Calculations on CaWO4 in I41/a (+1% biaxial strain in the (100) plane) with PET-OMat-S (machine-learned potential) yield a cell volume per atom of 13.6 Å³ per atom. As measured, unstrained CaWO4 (I41/a) has a volume of 13.04 Å³/atom (298 K, diffraction).

With HSE06+BSE, we obtain for TiMgF6 in Fm-3m an Eb^exc of the direct-exciton ground state of 3.568 eV, a lowest bright exciton energy of 4.537 eV and a BSE refractive index at 589 nm of 1.570.

With optB88-vdW, we obtain for InRu2Y3 in P4/mmm (remark: doubtful: it includes the strain energy of another functional's geometry) a heat of formation of -0.48 eV atom⁻¹.

Calculations on Xe in R-3m (under an applied pressure of 4 GPa) with HSE06+D3 yield a mass per unit volume of 5.073 g/cm3, an average nearest-neighbor distance ⟨dNN⟩ of 3.932 Å and a smallest separation between any xenon atom and another atom of 3.932 Å. Experiment gives Xe (fcc, Fm-3m) at ambient pressure a density of 3.78 g/cm³.

Calculations on CoRu3Zr2Si2Ge in Amm2 with hybrid DFT (HSE06) yield a DOS within ~0.2 eV of EF of 0.342 states/eV per atom.

With DFT-PBEsol, we obtain for WIr2Co in Amm2 a lowest zone-center optical phonon frequency (negative if imaginary) of 106.2 1/cm.

With DFT-PBEsol, we obtain for Mo2Ru2Si3Ge in P4mm a DOS within ~0.2 eV of EF of 0.630 states/eV per atom.

With optPBE-vdW, we obtain for TiGeO4 in I-4 (remark: doubtful: it includes the strain energy of another functional's geometry) a heat of formation of -2.42 eV atom⁻¹.

With DFT (LDA), we obtain for Fe2Si in P-3m1 (+1.6% uniaxial strain along [0001]) an energy difference ΔE with respect to the unstrained lattice of 3.295 meV per atom and a stress along the uniaxial loading direction (positive for tension) of 6.205 GPa.

Calculations on Mg5Zr4 in I4/mmm (+1% biaxial strain in the (110) plane) with DFT (r2SCAN) yield a DOS within ~0.2 eV of EF of 0.609 states/eV per atom, an energy difference ΔE with respect to the unstrained lattice of 1.215 meV per atom and a mean biaxial stress (tension positive) of 0.867 GPa.

Calculations on Mo4Co2NiRu in Pmm2 with DFT-PBEsol yield a DOS within ~0.4 eV of EF of 1.014 states/eV per atom, a polycrystalline shear modulus in the Voigt-Reuss-Hill approximation of 102.0 GPa, an E_Hill of 273.1 GPa, a ν_VRH of 0.338, a vL (polycrystal) of 6.297 km s⁻¹ and an aggregate shear-wave velocity VS of 3.115 km s⁻¹.

Calculations on Na2InBiBr6 in R3 with DFT (r2SCAN) yield a C13 of 13.67 GPa, a C33 of 22.53 GPa, a C44 of 7.19 GPa, a ν_VRH of 0.358, a vL (polycrystal) of 2.414 km s⁻¹ and an aggregate shear-wave velocity VS of 1.135 km s⁻¹.